Computed values

- Rh2AgGe in Fm-3m: DFT (r2SCAN) a-axis length 6.145 Å, mass per unit volume 11.06 g/cm3, average nearest-neighbor distance 2.661 Å
- MgCrF5 in #15, all spins aligned parallel: r²SCANh net magnetic moment μ 0.43 Bohr magnetons per atom
- PtTi7 in Fm-3m: PET-OMAD-S (machine-learned potential) (remark: without LO-TO splitting) highest Γ-point phonon frequency 232 cm^-1
- Mg2C in #225: SCAN+rVV10 V/N 13.1 A^3/atom
- Pb2MgZnTe4 in Pmmm: DFT (LDA) (remark: doubtful: it includes the strain energy of another functional's geometry) heat of formation -0.30 eV atom⁻¹
- PtCo4In in #187: MACE-MPA-0 (machine-learned potential) lowest optical phonon frequency at Γ (imaginary shown as negative) -72.83 cm^-1
- C2H18CdN2O12S2 in #2, +1.6% equibiaxial strain in (001): r²SCAN+D3(BJ) V/N 9.0 A^3/atom; vs lab value: unstrained C2H18CdN2O12S2 (P-1): volume 9.09 Å³/atom (293 K, diffraction)
- MgCd2Te3 in Cc, -0.5% uniaxial strain along [010]: EV93 electron band mass 0.15 m_e